DFT results

crystal, space group, system, method, remark, result, expt.
CsAuHgTe2, Cmme, -, r²SCAN+D3(BJ), -, theoretical minimum direct band gap 1.469 eV, -
BaCdO2, R-3m, -, SevenNet-l3i5 (machine-learned potential), without LO-TO splitting, highest-frequency Γ mode without LO–TO splitting 403 cm-1, -
Ca2Ge2NiRu, P-4m2, -, HISS, -, "elastic stiffness constant C33 64.54 GPa; elastic stiffness constant C44 43.94 GPa; ν_VRH 0.220; v_L (polycrystal) 4.887 km/s; speed of sound (shear waves, polycrystal) 2.928 km/s; Θ_D (elastic) 358.2 K", -
AgPt, P4/nmm, (2+2) SL, DFT-PBEsol, -, "density of states N(E) averaged over approximately E_F ± 0.4 eV 0.799 states/eV per atom; Drude ħω_p (rms average over x, y and z) 6.058 eV; free-carrier plasma energy in the ab plane 6.775 eV; Drude plasma energy ħω_p along the c axis 4.278 eV; ρ_0λ averaged over transport directions 8.092 10⁻¹⁶ Ω m²; ρ_0λ within the basal plane 6.397 10⁻¹⁶ Ω m²", -
Cd2HgMg3S6, C2/m, -, DFT-PBEsol, -, average high-frequency dielectric constant 6.043; n_∞ (orientational average) 2.458, -
BaPb2O3, Imma, on the lattice of BaSn2O3, hybrid DFT (HSE06), -, theoretical minimum direct band gap 2.178 eV, -
Nb2Pt, I4/mcm, 9 GPa, DFT (LDA), -, density of states N(E) averaged over approximately E_F ± 0.2 eV 0.953 states/eV per atom, -
RbSrIrH6, F-43m, -, DFT (LDA), -, bulk modulus K 41 GPa, -
barium aluminum tantalate, Fm-3m, 4 GPa, DFT (LDA), -, average volume per atom 11.9 Å³/atom, -
CdGaScSe2Te2, C2, -, MACE-MPA-0 (machine-learned potential), -, "modulus of rigidity (Hill average) 10.41 GPa; Young's modulus E in the Hill approximation 27.11 GPa; ν_VRH 0.302; v_L (polycrystal) 2.809 km/s; speed of sound (shear waves, polycrystal) 1.496 km/s; Θ_D (elastic) 155.7 K", -
As4Ga7P3, R3m, -, PET-OMAD-S (machine-learned potential), -, bulk modulus K 70 GPa, -
MnSnZn, P4/nmm, -, DFT (r2SCAN), not the ground state, lowest zone-center optical phonon frequency (negative if imaginary) 80.11 cm-1, -
rock-salt ZrN, Fm-3m, +2.25% shear strain between [001] and [110], AM05, -, lowest zone-center optical phonon frequency (negative if imaginary) 491.3 cm-1, -
Bi2O2ClBr, P4mm, -, MACE-MPA-0 (machine-learned potential), doubtful: it relaxed to a cell whose proportions differ from the given one's by over 8%, average volume per atom 22.9 Å³/atom, -
AgLa2Mg3, Pmm2, -, PET-OMAD-S (machine-learned potential), -, average volume per atom 26.0 Å³/atom, -
BaCoLaS4, I4mm, -, DFT-PBEsol, without LO-TO splitting, highest-frequency Γ mode without LO–TO splitting 423 cm-1, -
Cd2Hg2ZnS5, R3m, -, r²SCAN+rVV10, -, average volume per atom 24.1 Å³/atom, -
AlB2-type magnesium diboride, P6/mmm, -, TPSS, -, theoretical bandgap 0.00 eV, "band gap 0 eV (a metal, no gap)"
4H-germanium, -, +1.2% equibiaxial strain in (11-20), DFT (r2SCAN), -, strain energy E_s 3.459 meV per atom; half-trace of the in-plane stress tensor (compression negative) 1.983 GPa, -
AlGaInP4Y, Pm, -, DFT-PBEsol, -, average volume per atom 23.8 Å³/atom, -
Br3INb2O2, P1, uniaxially strained by +3% along [010], HSE06+D3(BJ), -, theoretical minimum direct band gap 1.889 eV; strain energy E_s 6.609 meV per atom; stress along the uniaxial loading direction (positive for tension) 3.037 GPa, -
Lu3MgN, Pm-3m, -, MACE-MPA-0 (machine-learned potential), without LO-TO splitting, highest-frequency Γ mode without LO–TO splitting 330 cm-1, -
Cd2MgS6Zn3, P1, -, DFT (r2SCAN), -, average volume per atom 21.9 Å³/atom, -
BaAg2Si2, I4/mmm, +2% biaxial strain in the (110) plane, hybrid DFT (HSE06), -, theoretical bandgap 0.00 eV, -
KAgTe, P63/mmc, -, DFT-PBEsol, -, Θ_D (elastic) 189.6 K, -
AsFrNa2S4, I-42m, +2.25% equibiaxial strain in (100), DFT-PBEsol, without LO-TO splitting, highest-frequency Γ mode without LO–TO splitting 394 cm-1, -
MgZr2Zn, P4/mmm, -, hybrid DFT (HSE06), -, lowest zone-center optical phonon frequency (negative if imaginary) 58.25 cm-1, -
GaInP2, Cmmm, 1.5 GPa, N12, without LO-TO splitting, highest-frequency Γ mode without LO–TO splitting 397 cm-1, "GaInP2 (alloy, F-43m) at ambient pressure: highest zone-centre phonon 372 cm⁻¹ (infrared transmission)"
Ni5Pt, P4/mmm, -, WC, -, net spin moment 0.58 μB per atom, -
RbLi2AsBr6, R-3, -, DFT (LDA), -, average volume per atom 29.6 Å³/atom, -
GeRb2Se4Zn, I-42m, "-3% biaxial strain parallel to (100), zero out-of-plane strain", DFT (r2SCAN), -, theoretical minimum direct band gap 2.424 eV, -
F8Sn2Zr, C2/m, +1.2% equibiaxial strain in (001), optB88-vdW, -, theoretical bandgap 3.98 eV, -